According to r2SCAN+rVV10, Be₃F₆Hg in Cm, no. 8 (non-spin-polarized) has a density of 3.35 g/cm³ and a cohesion energy of 4.86 eV atom⁻¹.
According to r2SCAN meta-GGA, In₄RaSe₇ in Pmn2₁, no. 31 has a volume per atom of 31.0 A^3/atom.
According to DFT (PBEsol), the (10-10) surface of Ti2SnC MAX phase in P63/mmc has a work function φ of 3.99 eV.
At the r2SCAN meta-GGA level, LaSb₂Se₆Y in P2₁/c, no. 14 shows a density of 5.62 g/cm³, an energy relative to the most stable decomposition products of 52 meV per atom and a cohesion energy of 4.06 eV atom⁻¹.
At the r2SCANh level, InLa₂N₃ in C2/c, no. 15 shows an ε(0) of 59.5.
At the r2SCAN+rVV10 level, FIrLi₂ in P6₃/mmc, no. 194 shows an incompressibility of 134 GPa.
At the r2SCAN meta-GGA level, the GeO₈Zr₃(001) surface in I4̄2m, no. 121 shows a surface energy γ of 1.34 J/m^2.
At the Boltzmann equation in r2SCAN level, MgNiO₃ in R3̄, no. 148 (temperature: 300) shows a directionally averaged lattice thermal conductivity κ_L at 300 K from the r2SCAN phonon BTE of 24.45 W/m·K, a r2SCAN BTE phonon thermal conductivity κ_ph in the direction of poorest heat conduction at 300 K of 18.63 W/m·K, a highest-to-lowest directional ratio of lattice thermal conductivity κ_l at 300 K obtained by solving the BTE with r2SCAN force constants of 1.47, a mean relative phonon linewidth at 300 K (BTE, r2SCAN) of 0.72 % and a fraction of the phonon thermal conductivity carried by interband tunneling at 300 K (r2SCAN BTE) of 1.07 %.
According to r2SCAN+rVV10, CuLiMo₂N₄ in R3m, no. 160 has a volume per atom of 9.8 A^3/atom.
According to r2SCAN meta-GGA, PdBr₂ (palladium dibromide) in P2₁/c, no. 14 has a net spin moment of 0.00 μB per atom.
According to phonons at Γ and the response to a field (r2SCAN), InRhS₃ in I4₁/amd, no. 141 (temperature: 600, bands: hse06, carriers: electrons, doping: 19) has an ε_s (AMSET input) of 13.4 and an effective polar phonon energy of 21 meV.
At the HSE06 hybrid DFT level, Au₃GdO₆ in P3̄m1, no. 164 shows a formation energy of -0.93 eV atom⁻¹.
According to DFT (PBEsol), CaGePt in P2₁3, no. 198 has a modulus of elasticity in shear of 11 GPa and a Young's modulus of 33 GPa.
According to r2SCAN+rVV10, Sb₂SiTa₅ in I4/mcm, no. 140 has a modulus of elasticity in shear of 98 GPa and a Young's modulus of 254 GPa.
At the r2SCAN+rVV10 level, BiAsO₄ (bismuth(III) arsenate) in P2₁/c, no. 14 shows a net spin moment of 0.00 μB per atom.
At the r2SCAN, from the Fermi surface level, C₇NTa₁₂ in P1, no. 1 shows an average plasma frequency of 3.11 eV.
At the r2SCAN meta-GGA level, Cd₂La in P6/mmm, no. 191 shows a volume per atom of 26.8 A^3/atom.
At the r2SCAN+U level, BeWO₄ (beryllium tungstate) in P4̄3m, no. 215 shows an incompressibility of 171 GPa.
According to r2SCAN meta-GGA, the AgAlAsP₃Si₂(101) surface in P1, no. 1 (remark: may be polar) has a surface energy γ of 0.90 J/m^2.
At the r2SCAN meta-GGA level, CuSn₄Ti₂ in P4/mbm, no. 127 shows a modulus of elasticity in shear of 37 GPa and a Young's modulus of 94 GPa.
According to r2SCAN meta-GGA, Cl₂CsF in Pnma, no. 62 has a formation energy of -1.55 eV atom⁻¹.
According to r2SCAN meta-GGA, PtS in P42/mmc has a formation energy of -0.52 eV atom⁻¹. When it is measured, the formation enthalpy is -81.6 kJ/mol (cooperite).
At the GW (G₀W₀@r2SCAN) level, CsGeI3 in R3m (start: r²SCAN) shows a theoretical band gap of 1.45 eV. Experiment gives it a band gap of 1.6 eV.
According to DFT (PBEsol), C₃Na₂O₆ in C2/c, no. 15 has a formation energy of -1.49 eV atom⁻¹.
According to r2SCAN meta-GGA, OSSc₂ in P3̄m1, no. 164 has a modulus of elasticity in shear of 61 GPa and a Young's modulus of 153 GPa.
According to r2SCAN with independent particles and HSE06's gap, at long wavelengths, B₂O₄₇Si₁₈Zn₈ in C2, no. 5 (gap: HSE06, wavelength: 355, thickness: 500) has an independent-particle refractive index in the long-wavelength limit of 1.52 and an independent-particle birefringence Δn in the long-wavelength limit of 0.011.
According to r2SCAN meta-GGA, the BTaW₂(011) surface in Cmcm, no. 63 has a surface energy γ of 3.48 J/m^2.
According to Meep, on r2SCAN with the gap of HSE06, Ti2NbFe2NiAs3 in I-4m2 has a wire-grid extinction ratio (ER) at λ = 365 nm of 49.0 dB and a wire-grid transmission for the passed polarisation at 365 nm of 59 %.
According to r2SCAN meta-GGA, Hf₆N₈Ta in Fm3̄m, no. 225 has a theoretical band gap of 0.00 eV.
At the r2SCAN+rVV10 level, AsBi₂S₂ in C2/m, no. 12 shows a volume per atom of 25.7 A^3/atom.
According to HSE06 hybrid DFT, Y3O2NS in P63mc has a formation energy of -2.83 eV atom⁻¹.
At the r2SCAN meta-GGA level, BeGeRu in P4/nmm, no. 129 shows a net spin moment of 0.00 μB per atom.